Computed values

DFT-LDA predicts that In2Ga2N3As (R3m, #160) has a DOS near EF (about ±0.4 eV) of 0.075 states/eV per atom.
WC predicts that a Nb_Si center in Zr2Si (zirconium silicide) (I4/mcm, #140) (1 in 8) (remark: doubtful: it includes the strain energy of another functional's geometry) has a substitutional energy of 3.56 eV.
DFT (PBEsol) gives La3In2Ga2 (C2/m) a minimum optical phonon frequency ω_min at the Γ point (imaginary modes negative) of 56.90 cm^-1.
vdW-DF3-opt1 gives a (001)-cut slab of Pd-Al compound Pd2Al (about 15 Å thick, with Pt for the outermost Pd) a WF of 5.51 eV.
r2SCAN+rVV10 predicts that the (10-11) surface of V-Cr compound V4Cr (R-3m, #166) (6.9 Å film) has a WF of 3.76 eV.
DFT (PBEsol) gives the Ce-Ir-Sn compound CeIr2Sn2 (P4/nmm, #129) a total magnetic moment per atom of 0.14 μ_B/atom.
hybrid DFT (HSE06) predicts that a Zr_Ta center in Ta-W compound TaW3 (P4/mmm, #123) (1 in 8) has a DOS near EF (about ±0.4 eV) of 0.347 states/eV per atom.
PBE0 predicts that ordered HfS1.5Se0.5 (Pm, #6) has a computed largest eigenvalue gap in the neighborhood of the Fermi level of 2.237 eV and a computed energy of the lowest unoccupied state relative to the highest occupied state of 2.237 eV.
PET-OMat-S (machine-learned potential) gives zinc-blende AlN a Voigt–Reuss–Hill shear modulus of 125.4 GPa, an E_Hill of 308.3 GPa, a second-order elastic constant C11 of 289.5 GPa, a second-order elastic constant C12 of 140.4 GPa, a second-order elastic constant C44 of 177.6 GPa and a Poisson's ratio νH in the Hill approximation of 0.230. Measurements on AlN (P63mc) find a shear modulus of 127 GPa (typical polycrystalline ceramic, density 3.23 g/cm3), a Young's modulus of 320 GPa (295 K, ultrasonic pulse-echo overlap) and a Poisson's ratio of 0.25 (ceramic, 298 K).
CAM-B3LYP gives MgCdSn2O6 (magnesium cadmium tin oxide) (R3, #146) an energy relative to the composition-weighted average of CdSnO3 and MgSnO3 in their R-3 forms of 11.86 meV atom⁻¹.
DFT (PBEsol) gives Zr5Pb3O (zirconium lead oxide) (P6_3/mcm, #193) an a-axis lattice constant of 8.483 Å and a lattice parameter c of 5.773 Å.
hybrid DFT (HSE06) predicts that the (11-20) surface of VCu2 (P6/mmm) (8.3 Å film) has a WF of 4.77 eV.
r2SCAN+D4 gives a neutral Te vacancy (site 3 of 6) in BiInSb2Te6 (P1) (30-atom cell, from the pure elements) (remark: doubtful: it includes the strain energy of another functional's geometry) a formation energy of 1.58 eV.
PET-OMAD-S (machine-learned potential) gives Ba2MgZn3Si4 (barium magnesium zinc silicide) (P-4m2, #115) a bulk elastic modulus of 60 GPa.
SevenNet-l3i5 (machine-learned potential) gives a Sn_Zn center in Mg3Y3AgCuZn (P3, #143) (1 in 6) a substitutional energy of -0.93 eV.
hybrid DFT (HSE06) gives the (11-20) surface of PdNiF6 (R-3) (4.9 Å film) a surface energy per unit area of 0.53 J/m².
DFT (r2SCAN) predicts that Na3LiMn2Br4Cl4 (Pm) has an avg. distance from Li to its 6 NNs of 2.682 Å and an avg. distance from Na to its 6 NNs of 2.869 Å.
DFT-LDA predicts that the (001) surface of Co-Pd-Ni compound Co2Pd3Ni4 (C2/m, #12) (11.0 Å film) has a WF of 5.05 eV.
hybrid DFT (HSE06) gives a neutral V_S center (site 4 of 4) in Sc5S7 (scandium sulfide) (C2/m, #12) (36-atom cell) a DOS near EF (about ±0.4 eV) of 0.202 states/eV per atom.
rVV10+U predicts that the W-Mo-Cr compound WMo2Cr (F-43m, #216) (remark: doubtful: the moment doesn't fit the electron count, so bands are partly filled on this k-mesh) has a largest atomic spin magnetic moment of 1.938 μB.
LDA (VWN) predicts that the (110) surface of Ta-Mo compound TaMo2 (P4/mmm, #123) (9.0 Å film) (remark: doubtful) has a DOS near EF (about ±0.2 eV) of 0.788 states/eV per atom.
r2SCAN+SOC predicts that the (0001) surface of Mn-Co compound MnCo3 (R-3m, #166) (3.9 Å film) has a DOS near EF (about ±0.2 eV) of 0.866 states/eV per atom, a largest atomic spin magnetic moment of 3.790 μB and a magnitude of the largest atomic orbital magnetic moment of 0.090 μB.
r2SCAN-L predicts that Ru substituting for Hf in cotunnite HfO2 (Pnma) (1 in 8) has a net magnetic moment of the simulation cell (spin only) of 2 μB and a largest atomic spin magnetic moment of 1.530 μB.
r2SCAN+SOC gives the (110) surface of RuPdAs (ruthenium palladium arsenide) (F-43m, #216) (6.1 Å film) a computed band gap Eg of 0.00 eV.
DFT (r2SCAN) predicts that SnSi2Ge3 (Cmc21) has an a-axis lattice constant of 4.030 Å, a b-axis lattice constant of 21.08 Å, a lattice parameter c of 6.651 Å, a ρ_calc of 4.616 g cm⁻³, a mean nearest-neighbour (NN) spacing of 2.431 Å and a minimum pair distance r_min (H atoms omitted) of 2.376 Å.
DFT-LDA predicts that HfNb2Si2 (hafnium niobium silicide) (P4/mbm, #127) has a DOS near EF (about ±0.2 eV) of 0.235 states/eV per atom.
AM05 predicts that Ba4AgAuO4F2 (C2/m, #12) (remark: doubtful: it includes the strain energy of another functional's geometry) has an energy relative to the composition-weighted average of Ba2AuO2F and Ba2AgO2F in their R-3m forms of 0.076 meV atom⁻¹.
hybrid DFT (HSE06) predicts that the (010) surface of CaAs2 (Pnma) (9.4 Å film) has an electron affinity χ of 2.83 eV.
DFT (r2SCAN) gives a P_N center (site 1 of 2) in Zr3CN2 (P-6m2, #187) (1 in 12) (remark: doubtful: the average over energy may be far from the value at the Fermi level itself, and can even change the other way) a DOS near EF (about ±0.4 eV) of 0.261 states/eV per atom.
DFT (PBEsol) gives MgLaNi2Ga2 (P-3m1) a minimum optical phonon frequency ω_min at the Γ point (imaginary modes negative) of 82.85 cm^-1.
DFT (PBEsol) gives In3Se4 (P-43m) a DOS near EF (about ±0.4 eV) of 0.349 states/eV per atom, a Voigt–Reuss–Hill shear modulus of 4.28 GPa, an E_Hill of 12.14 GPa, a second-order elastic constant C11 of 28.43 GPa, a second-order elastic constant C12 of 23.33 GPa and a second-order elastic constant C44 of 6.04 GPa.
DFT (PBEsol) predicts that a W_Ti center (next to 6 C) in Ti8In2C3N3 (P-3m1, #164) (12.5% W) has a DOS near EF (about ±0.4 eV) of 0.401 states/eV per atom.